Sr2PdPtAg2Ge4 in C222
functional: vdW-DF3-opt1
DOS near EF (about ±0.4 eV): 0.457 states/eV per atom

CaAuAlSi2 in I-4m2
functional: mBEEF
cell volume per atom: 18.5 Å^3/atom

CsVOBrCl3 in P1
functional: r2SCAN+D3(BJ)-ATM
remark: doubtful: it includes the strain energy of another functional's geometry
ΔEf: -1.85 eV atom⁻¹

Na3H2F in Immm
functional: r2SCAN
remark: without LO-TO splitting
highest Γ-point phonon frequency: 867 cm-1

CaFeOS in P2_1, -1.2% biaxial strain in the (100) plane
functional: HSE06
remark: doubtful: a label or description may not fit the structure that was computed
strain perpendicular to the (100) plane: 0.873 %

ordered TiPdCuIn0.5Al0.5 in P-4m2
functional: LDA
DOS near EF (about ±0.2 eV): 0.519 states/eV per atom

Sr2AuAs in Fm-3m
functional: PBEsol
ΔEf: -0.94 eV atom⁻¹

Si3Ge2Sn in I-4m2, +1.2% uniaxial strain along [001]
functional: GFN1-xTB (tight binding)
cell volume per atom: 24.2 Å^3/atom

Mg4AuSn in I422
functional: LDA (VWN)
calculated E_gap: 0.00 eV

IrIn2 in P4/mmm
functional: HSE06
DOS near EF (about ±0.2 eV): 0.234 states/eV per atom
average vF: 9.953 10⁵ m/s

PtSn2S5Se in P3m1
functional: HSE06+D3(BJ)
cell volume per atom: 20.7 Å^3/atom

Mg2Cd3HgTe6 in P3m1
functional: PET-OMat-S (machine-learned potential)
ΔEf: -0.55 eV atom⁻¹

BaNbNO2 in P4mm
functional: SCAN+rVV10
cell volume per atom: 14.4 Å^3/atom

Al3NPAs in P3m1, +2% uniaxial strain along [1-100]
functional: r2SCAN
elastic strain energy: 1.584 meV atom⁻¹
uniaxial stress σ (positive in tension): 1.135 GPa

BaIn2O4 in I4_1/amd
functional: HSE06
remark: without LO-TO splitting
highest Γ-point phonon frequency: 605 cm-1

ordered MgSb1.5As0.5 in C2
functional: SCAN
calculated E_gap: 0.88 eV

CuSbS in Pmn2_1
functional: HSE06
bulk modulus B0: 67 GPa

TaNbMoP3 in R3
functional: TM
remark: doubtful: it includes the strain energy of another functional's geometry
ΔEf: -0.93 eV atom⁻¹

ordered In0.2Ga0.4Al0.4P in I-4m2
functional: PET-MAD-S 1.6 (machine-learned potential)
arithmetic mean of the Voigt and Reuss shear moduli: 44.45 GPa
modulus of elasticity (Hill average): 111.8 GPa
second-order elastic constant C11: 144.4 GPa
second-order elastic constant C12: 27.92 GPa
second-order elastic constant C13: 56.97 GPa
second-order elastic constant C33: 117.9 GPa

CsRb2InBr3Cl in Pm
functional: SevenNet-l3i5 (machine-learned potential)
cell volume per atom: 42.3 Å^3/atom

TiS in P63/mmc, -1.6% biaxial strain in the (10-10) plane
functional: PBEsol
cell volume per atom: 14.0 Å^3/atom
observed: unstrained TiS (P63/mmc): volume = 15.18 Å³/atom (diffraction)

Zr3In in Pm-3n
functional: PBEsol
Poisson's ratio (Hill): 0.283
isotropic aggregate VP: 4.892 km/s
transverse sound velocity vt of the polycrystalline aggregate: 2.691 km/s
θD from the mean sound velocity: 320.3 K

ordered InP0.8Sb0.2 in I-4
functional: PET-OMat-S (machine-learned potential)
arithmetic mean of the Voigt and Reuss shear moduli: 28.49 GPa
modulus of elasticity (Hill average): 72.20 GPa
second-order elastic constant C11: 83.46 GPa
second-order elastic constant C12: 32.21 GPa
second-order elastic constant C13: 39.13 GPa
second-order elastic constant C33: 77.01 GPa

Mg3TaNb2N6 in C2/m
functional: PET-OMat-S (machine-learned potential)
cell volume per atom: 10.7 Å^3/atom